First-principles data

| formula | method | binding energy of the lowest Q = 0 exciton [eV] | energy of the first bright exciton [eV] | RI at 589 nm (incl. excitons) | expt. |
|---|---|---|---|---|---|
| monoclinic magnesium tungsten oxide | HSE06+BSE | 1.067 | 4.032 | 2.194 | refractive index 2.0478 (at 633 nm, middle principal value, prism coupler) |